crystal	symmetry	case	functional	result	measured
C1 N1 Ti2	P4/mmm, #123	-	DFT (PBE)	density of states within about 0.2 eV of the Fermi level 0.321 states/eV per atom; mean Fermi velocity 5.910 10⁵ m/s; shear modulus (Hill average) 199.4 GPa; Young's modulus (Hill average) 478.1 GPa; elastic constant C11 524.7 GPa; elastic constant C12 147.4 GPa	C1 N1 Ti2 (alloy, Fm-3m): Young's modulus = 430 GPa (sound velocity)
δ-NbN	-	-	DFT (r2SCAN)	density of states within about 0.2 eV of the Fermi level 0.468 states/eV per atom; mean Fermi velocity 8.314 10⁵ m/s	-
N5 Nb2 Ru3	R3̄m, #166	-	DFT (r2SCAN)	density of states within about 0.2 eV of the Fermi level 0.621 states/eV per atom	-
Ag3 Cu3 Sn2	Pm, #6	+3% biaxial strain parallel to (001)	DFT (PBEsol)	density of states within about 0.2 eV of the Fermi level 0.296 states/eV per atom; energy relative to the unstrained cell 13.74 meV/atom; mean in-plane stress, positive in tension 4.575 GPa	-